First-principles data

r2SCAN run on BeAl2O4 (Pmma) finished: volume = 8.2 Å³ per atom [measured: BeAl2O4 (Pnma): volume 8.16 Å³/atom (diffraction)]
r2SCAN run on Ca5Au2Tl4 (Pbam), (310) surface finished: surface energy γ = 0.78 J m-2
r²SCAN+rVV10 run on Tl4TiO4 (I-4) finished: ρ = 8.65 g cm⁻³, E_compound − E_competing phases = 35 meV per atom, cohesive energy (E_coh) = 4.44 eV/atom
HSEsol run on LiAgTe (F-43m) finished: net spin moment = 0.00 Bohr magnetons per atom
HSE06 run on Sr3Te2S (P-3m1) finished: computed E_g = 2.40 eV
r²SCAN+rVV10 run on RbNa2Al4Ti6N13 (P3m1) finished: net spin moment = 0.00 Bohr magnetons per atom
r2SCAN run on Pb4Mg2Nb3SbO20 (Cm) finished: net spin moment = 0.00 Bohr magnetons per atom
r2SCAN run on Mg2InSb2 (P-3m1) finished: ΔH_f = -0.30 eV/atom
r2SCAN run on YB (Cmcm) finished: volume = 18.5 Å³ per atom
r²SCAN+rVV10 run on ScOF (C2/m), (100) surface finished: ionisation energy = 7.92 eV
HSE06+D3 run on Sr15In2Sn15O32 (Amm2) finished: computed E_g = 0.54 eV
PBEsol against the same mixture relaxed again run on Pa2Ni9P (Immm), compare: mixture finished: PBEsol energy relative to the mixture of competing phases = -8 meV per atom
HSE06 run on NaSr2Y2Ge2O8(AsO4) (I41/acd) finished: computed E_g = 4.96 eV
r2SCAN run on Ta3WNi2 (Fmm2) finished: degree of current spin polarization (negative when minority-spin dominated) = 0.00 %, smallest principal plasma frequency = 3.12 eV, max. eigenvalue of the ω_p tensor = 3.69 eV, resistivity–mean free path product = 14.0 10⁻¹⁶ Ω m², ρλ figure of merit along the optimum axis = 12.5 10⁻¹⁶ Ω m², ρλ along the worst axis = 15.8 10⁻¹⁶ Ω m²
r2SCAN run on CuNiAlBr6 (R3) finished: ΔH_f = -0.85 eV/atom
r²SCAN+rVV10 run on monoclinic GaAlO3 finished: ρ = 4.92 g cm⁻³, E_compound − E_competing phases = 6 meV per atom, cohesive energy (E_coh) = 5.82 eV/atom
r²SCAN+U+rVV10 run on Ni6NbMo2SbO17 (R3) finished: ρ = 5.42 g cm⁻³, E_compound − E_competing phases = 89 meV per atom
r2SCAN run on Zn3Ga7Ge3N13 (P63) finished: volume = 11.4 Å³ per atom
HSE06 run on Zn5Al18O32 (R3m) finished: computed E_g = 5.12 eV
HSE06 run on GeO2 (Pnma) finished: computed E_g = 4.48 eV [measured: GeO2 (rutile, P42/mnm): optical gap 5.35 eV (direct-allowed transition)]
r2SCAN run on Ba6SrNi2W3O18 (P-3m1) finished: overpotential for the oxygen evolution reaction (OER) = 0.55 V, reaction Gibbs energy ΔG of the OH-to-O step = 1.78 eV, OH* binding free energy ΔG_OH = 0.93 eV, unsigned offset of the step free energy ΔG(OH → O) from 1.6 eV = 0.18 eV
r2SCAN run on Zr4NbGe3 (I4/mcm) finished: ρ = 7.40 g cm⁻³, E_compound − E_competing phases = 48 meV per atom, cohesive energy (E_coh) = 5.91 eV/atom, electronic density of states at the Fermi level N(E_F) = 0.54 per eV per atom
r2SCAN run on Y4NiO7 (C2/m) finished: ΔH_f = -3.34 eV/atom
r2SCAN run on SrAl2Te2S2 (R-3m) finished: computed E_g = 2.68 eV
r2SCAN run on ZrAs2O7 (P-1), (010) surface finished: surface energy γ = 0.47 J m-2
r2SCAN run on AcVO4 (I41/a), (114) surface (remark: perhaps lowered by a distortion) finished: surface energy γ = 0.83 J m-2
r²SCAN+rVV10 run on RbBiO3 (C2/m) finished: ρ = 5.87 g cm⁻³, E_compound − E_competing phases = 170 meV per atom, cohesive energy (E_coh) = 3.53 eV/atom
r²SCAN+U run on MoO3 (P63/m) finished: weighted surface energy of the Wulff shape = 0.27 J m-2, percentage of total facet area from the dominant form in the equilibrium morphology = 58 %, ECS flatness = 1, elongation of the equilibrium crystal shape = 1.65, ECS sphericity = 0.90, ΔE_f (5 nm particle) = -1.819 eV/atom
r2SCAN run on Pt3Cu4Be16Ge (R3m) finished: ΔH_f = -0.31 eV/atom
r2SCAN run on Gd2GaHf3N3 (C2/m), (20-1) surface finished: E_vac − E_F = 3.21 eV
r2SCAN run on Zr4C2O (C2/m) finished: volume = 14.5 Å³ per atom
r²SCAN+rVV10, averaged at 300 K run on Sn(SeO4)2 (P-3) finished: direction-averaged hole mass = 8.44 m_0